DFT results

Calculations on Bi3Te3Cl2F (P31m, #157) with HSE06 yield a computed minimum direct band gap of 1.94 eV and a computed E_g (with SOC) of 0.95 eV.
Calculations on Na3OsO4 (Cmmm, #65) with r2SCAN yield a net magnetic moment μ of 0.12 μB per atom.
Calculations on ScPt2Al (Fm-3m) (compare: mixture) with RPBE yield a volume calculated with the RPBE functional of 16.68 A^3/atom and a RPBE enthalpy of formation ΔH_f at 0 K of -1.095 eV atom⁻¹.
With PBEsol, we obtain for LaRuSi (P4/nmm, #129) (compare: unasked) a PBEsol equilibrium volume of 20.78 A^3/atom and a formation energy calculated with the PBEsol functional of -0.798 eV atom⁻¹. In the lab, it shows a volume of 20.92 Å³/atom (diffraction).
With r2SCAN, we obtain for Ra2NdBiO6 (C2/m, #12) a crystal density of 8.67 g/cm3 and an energy above the convex hull of competing phases of -102 meV/atom.
Calculations on KMn2H5 (I222) with a study of an altermagnet's splitting in HSE06 (with r²SCAN's k-mesh correction) (remark: from a coarse k-mesh) yield an average altermagnetic spin splitting (HSE06) of 0.117 eV.
With r²SCAN+U, we obtain for MnO (Pbca) a net magnetic moment μ of 0.00 μB per atom.
With DD-RSH-CAM, we obtain for Li(NH3)Cl (Cmc21, #36) a computed E_g of 9.27 eV.